PET-OMat-S (machine-learned potential) predicts that Nb2Ir3Co3 (space group P-6m2) (remark: without LO-TO splitting) has a top optical phonon of 232 cm⁻¹.
GGA-PBEsol predicts that URhIn (space group P-62m, #189) ((0001)-plane biaxial strain: +0.5%) has a density of states within about 0.2 eV of the Fermi level of 2.047 states/eV per atom, a spin polarisation near the Fermi level of 57.61 %, a largest spin moment on one atom of 1.697 μB, an energy relative to the unstrained cell of 0.474 meV/atom and a mean in-plane stress, positive in tension of 0.464 GPa.
HSE06+D3(BJ) gives vanadium tetrafluoride (VF4) (space group P21/c, #14) (ISPIN = 1) a calculated band gap of 0.00 eV.
PBEsol+DMFT predicts that titanium monosilicide (TiSi) (space group Cmmm, #65) (uniaxial [001] strain of +0.5%) has a largest lasting moment of a d shell in the paramagnet of 0.092 μB, a largest instantaneous moment of a d shell of 1.616 μB and a mass enhancement of the quasiparticles of 1.134.
HSE06+D3(BJ) predicts that Bi2SbGaSe6 (space group R3m, #160) has a calculated smallest direct gap of 0.686 eV.
GGA-PBEsol gives Na2PtO3 (space group C2/m, #12) a static permittivity of 10.0.
PET-MAD-S 1.6 (machine-learned potential) gives TiNbMo14 (space group Cmmm, #65) a volume of 15.9 Å³ per atom.
evGW0@r²SCAN predicts that ScInB2O6 (space group R-3, #148) has a calculated smallest direct gap of 7.036 eV.
PET-OMat-S (machine-learned potential) gives La2Ni3MnGa4 (space group P-4m2, #115) a bulk modulus of 87 GPa.
r²SCAN+rVV10 gives Cd3STe2 (space group Imm2) a mean electron mass of 0.10 electron masses.
r²SCAN predicts that MoIrCo (space group P21/m, #11) has a density of states within about 0.2 eV of the Fermi level of 0.838 states/eV per atom.
rev-vdW-DF2 gives simple cubic phosphorus a volume of 14.6 Å³ per atom. As measured, P (Cmce) has a volume of 19.03 Å³/atom (293 K, diffraction).
r²SCAN+D3(BJ) gives Hf2SnSe4Te2 (space group C2/m, #12) a volume of 28.0 Å³ per atom.
SCAN+rVV10 gives C3H12InN (space group R3m) (at 3 GPa) a mean electron mass of 2.06 electron masses.
r²SCAN gives HfZrMn4 (space group F-43m) (spins parallel) a net moment of 0.76 μB per atom.
HSE06+D3 gives CAuClSe (space group Cmcm, #63) a mean electron mass of 0.80 electron masses.
SevenNet-0 (machine-learned potential) gives PbZn2SeTe2 (space group P3m1, #156) a bulk modulus of 36 GPa.
r²SCAN gives CrPdAu6 (space group C2/m, #12) a volume of 16.9 Å³ per atom.
GGA-PBEsol predicts that Pb4CaTe5 (space group R-3m, #166) has a hole mass (harmonic mean over directions) of 0.137 m_e.
LDA predicts that Mn3Ga (space group Fm-3m, #225) (remark: not the ground state) has a density of states within about 0.2 eV of the Fermi level of 1.462 states/eV per atom, a mean Fermi velocity of 1.394 10⁵ m/s, a spin polarisation near the Fermi level of 59.54 % and a largest spin moment on one atom of 2.755 μB. In experiments on Mn3Ga (D0_22, I4/mmm), the ordered moment is 3.29 μB (for Mn, 2b site, total magnitude, tilted 21 deg from c-axis, neutron diffraction).
HSE06 gives FePd3Ni4 (space group I4/mmm, #139) a calculated band gap of 0.00 eV.
AM05 predicts that Hf3Ta2VN6 (space group P3m1, #156) (remark: doubtful) has a density of states within about 0.4 eV of the Fermi level of 0.350 states/eV per atom.
GGA-PBE gives YCr3Ga2 (space group P6/mmm, #191) a volume of 16.9 Å³ per atom.
r²SCAN+rVV10 predicts that MoVTe4 (space group P-3m1) (+2% biaxial strain in the (0001) plane) has a density of states within about 0.4 eV of the Fermi level of 0.237 states/eV per atom, a spin polarisation near the Fermi level of 43.08 %, a largest spin moment on one atom of 1.299 μB, an energy relative to the unstrained cell of 8.525 meV/atom and a mean in-plane stress, positive in tension of 2.380 GPa.